When BiCuOSe [P4/nmm] is calculated with r²SCAN+D4, the atomic volume is 17 Å³ per atom. We ran r²SCANh on CaFeSi2O6 [C2/c] and found that its local spin moment on Fe is 3.48 Bohr magnetons. We ran HISS on B$_3$CsGeO$_7$ [Pna2$_1$, orthorhombic] (on the r2SCAN structure) and found that its computed energy gap is 7.8 eV. When it is measured, the band gap is 5.76 eV. When Ag$_2$MoO$_4$ (silver orthomolybdate) [Fd-3m, cubic] is calculated with LDA, the static ε$_r$ is 10. In experiments on it, the static permittivity is 8.1 (polycrystal, microwave permittivity). We ran r²SCAN+D4 on rock-salt potassium hydride and found that its atomic volume is 22 Å³ per atom. In the lab, KH (Fm-3m) shows a volume of 23.15 Å³/atom (diffraction). We ran vdW-DF2 on rutile magnesium difluoride [P4$_2$/mnm, tetragonal] and found that its computed direct gap E$_g$^dir is 6.75 eV. Experimentally, MgF2 (P42/mnm) has a band gap of 12.4 eV (reflectance). When rhombohedral SbI3 [R-3] is calculated with HSE06, corrected for spin-orbit coupling, the computed direct gap E$_g$^dir is 2.79 eV. In the lab, it shows a band gap of 2.3 eV. When cubic Laves phase LaRh$_2$ is calculated with PBE0, the formation energy is -0.9 eV/atom. When CsCuS$_3$Zr [Cmcm, orthorhombic] is calculated with RPBE, the atomic volume is 26 Å³ per atom. We ran AM05 on monoclinic neodymium(III) phosphate and found that its c$_{33}$ is 174 GPa, its c$_{44}$ is 54.1 GPa and its c$_{66}$ is 52.8 GPa. When tetragonal potassium tetrahydridoborate is calculated with PBE+D3, the computed direct gap E$_g$^dir is 6.08 eV. We ran PBE on MnSO$_4$ (manganous sulfate) [Cmcm, orthorhombic] and found that its computed direct gap E$_g$^dir is 2.48 eV. We ran rVV10 on rock-salt baria [Fm-3m, cubic] and found that its cell parameter a is 5.577 angstrom. In the lab, it shows a = 5.52 Å (powder, X-ray diffraction). We ran HSE06+D3 on Y-211 (Y-211) and found that its computed direct gap E$_g$^dir is 3.82 eV. When CdSb-type zinc monoarsenide is calculated with r²SCAN0, the formation energy is -0.3 eV/atom. When HgCl$_2$ (corrosive sublimate) [Pnma, orthorhombic] is calculated with PBE (remark: it relaxed far from the starting structure), the cell parameter a is 14.070 angstrom, the unit-cell parameter b is 6.800 angstrom and the cell length c is 4.264 angstrom. When it is measured, a = 12.735, b = 5.963, c = 4.325 Å (diffraction, on the paper's own axes).